SnSSe in P6₃mc, no. 186; PBE+D3(BJ); computed smallest direct gap: 0.908 eV
rock salt SrTe in Fm-3m, no. 225, +1.2% [001] uniaxial strain; hybrid DFT (HSE06); computed smallest direct gap: 3.012 eV [experiment: unstrained SrTe (Fm-3m): smallest direct gap 3.6 eV (optical spectroscopy)]
MoWO₄ in P-3m1, no. 164; rev-vdW-DF2; computed smallest direct gap: 1.232 eV
2H-SiC in P63mc, started as wurtzite; HSE06@PBE; computed smallest direct gap: 5.071 eV [experiment: SiC (cubic, F-43m): smallest direct gap 6.0 eV (300 K)]
SnGe₅N₈ in F-43m, no. 216; HSE06@PBE; computed smallest direct gap: 2.580 eV
Ti₂SrBaO₆ in Fm-3m, no. 225; LDA (VWN); computed smallest direct gap: 1.775 eV [experiment: Ti2SrBaO6 (alloy, Pm-3m): smallest direct gap 3.96 eV (film, optical transmittance)]
PtHfS₄, sheet, biaxial strain ε∥ = +1%; HSE03; computed smallest direct gap: 1.963 eV
TaLuO₄ in P2₁/c, no. 14; HSE06@PBE; computed smallest direct gap: 5.781 eV
AlGaBN₃ in P3m1, no. 156, P = 12 GPa; DFT (PBE); computed smallest direct gap: 3.539 eV
Pb3ZrTi2O9 in P4mm, +2% biaxial strain in the (001) plane; DFT (PBE); computed smallest direct gap: 1.817 eV
AlGaS₃ in Cm, no. 8; DFT (PBEsol); computed smallest direct gap: 1.306 eV
Ga₂Zn₃O₆ in R3m, no. 160, [11-20], [1-100] shear strain component = +3%; DFT (LDA); computed smallest direct gap: 0.723 eV
sphalerite-type CdTe, -4.5% [111] uniaxial strain; HSE06@PBE; computed smallest direct gap: 1.096 eV [experiment: unstrained CdTe (β, F-43m): band gap 1.44 eV (300 K)]
MoW₃Se₄Te₄ in Pmm2, no. 25, +1% [001] uniaxial strain; PBE0@PBE; computed smallest direct gap: 1.897 eV
BiSbSeTe₂ in R3m, no. 160; hybrid DFT (HSE06); computed smallest direct gap: 0.277 eV
ZrTiO4 in I-4m2, on the lattice of HfZrO4; GW (G0W0@PBE); computed smallest direct gap: 3.801 eV [experiment: unstrained ZrTiO4 (alloy, Pbcn): band gap 3.65 eV (diffuse reflectance at room temperature)]